Calculated properties

AgCu2Bi4 (R-3m) by r2SCAN -> unit cell dimension a 4.529 angstrom, unit cell dimension c 29.15 angstrom, theoretical density 10.30 g/cm³, nearest-neighbor distance averaged over all atoms 2.803 angstrom, shortest Bi–neighbor distance in the first coordination shell 2.830 angstrom, maximum first-shell bond length around bismuth 3.484 angstrom
Mg₃Zn₃S₄Se₂ (P3m1, trigonal) by PBEsol -> unit cell dimension a 3.952 angstrom, unit cell dimension c 19.47 angstrom, theoretical density 3.500 g/cm³, nearest-neighbor distance averaged over all atoms 2.385 angstrom
In₂GaSb₃ (C2/m, monoclinic) by PBEsol -> unit cell dimension a 6.229 angstrom, b lattice parameter 5.907 angstrom, unit cell dimension c 16.81 angstrom, theoretical density 7.141 g/cm³, nearest-neighbor distance averaged over all atoms 2.929 angstrom, angle between the a and c axes of the conventional cell 90.81 °
C₈H₅NiS₅ (P2₁, monoclinic) by r²SCAN+D3(BJ) -> unit cell dimension a 5.836 angstrom, b lattice parameter 7.841 angstrom, unit cell dimension c 11.56 angstrom, theoretical density 2.022 g/cm³, nearest-neighbor distance averaged over all atoms 1.358 angstrom, angle between the a and c axes of the conventional cell 96.61 °; vs experiment: a = 5.918, b = 7.933, c = 11.732 Å (293 K, X-ray diffraction, on the paper's own axes)